| formula | symmetry | measured | method | B_R (300 K, r2SCAN) [GPa] |
|---|---|---|---|---|
| cubic Ca1 F8 Rb6 | Fm-3m, #225 | - | r2SCAN, Reuss's bound at 300 K | 25.5 |
| C-type Lu2Si2O7 | - | - | r2SCAN, Reuss's bound at 300 K | 154.7 |
| cubic Li1 Ru1 Si1 V1 | F-43m, #216 | - | r2SCAN, Reuss's bound at 300 K | 184.0 |
| orthorhombic Mg1 Ni1 Zn1 | Cmcm, #63 | - | r2SCAN, Reuss's bound at 300 K | 88.3 |
| Cu3As | I-43d | - | r2SCAN, Reuss's bound at 300 K | 105.5 |
| hexagonal La1 O6 Sb1 Si1 | P6322, #182 | - | r2SCAN, Reuss's bound at 300 K | 156.1 |
| Ni4SiB | Pnma | - | r2SCAN, Reuss's bound at 300 K | 217.8 |
| Nb2Ni | P42/mnm | - | r2SCAN, Reuss's bound at 300 K | 189.1 |
| cubic C1 Ru2 Ta4 | Fd-3m, #227 | - | r2SCAN, Reuss's bound at 300 K | 263.9 |
| tetragonal Al2 Mg1 S4 | I-4, #82 | - | r2SCAN, Reuss's bound at 300 K | 43.3 |
| calcite LuBO3 | R-3c, #167 | - | r2SCAN, Reuss's bound at 300 K | 150.2 |
| MnAg4 | I4/m | - | r2SCAN, Reuss's bound at 300 K | 92.6 |
| phenakite-type Be2GeO4 | - | - | r2SCAN, Reuss's bound at 300 K | 168.6 |
| β-MoSi2 | P6222, #180 | MoSi2 (tetragonal, I4/mmm): bulk modulus 193.5 GPa (sample density 6.041 g/cm3, about 97% dense) | r2SCAN, Reuss's bound at 300 K | 213.7 |
| hexagonal B2 C12 Cs1 | P6/m, #175 | - | r2SCAN, Reuss's bound at 300 K | 23.6 |
| orthorhombic Ge1 Mn1 O4 | Cmmm, #65 | - | r2SCAN, Reuss's bound at 300 K | 239.4 |
| cubic Al1 Cr1 Ge1 V1 | F-43m, #216 | - | r2SCAN, Reuss's bound at 300 K | 99.5 |
| cubic N3 Na1 | Pa-3, #205 | N3 Na1 (C2/m): bulk modulus 17.56 GPa (equation of state) | r2SCAN, Reuss's bound at 300 K | 22.4 |